compound  experimental value  functional  computed bandgap energy [eV]
2H-tungsten ditelluride  WTe2 (1T' monolayer, Pmn21): band gap 0.06 eV (monolayer, film, ARPES)  PBE0@PBE  1.80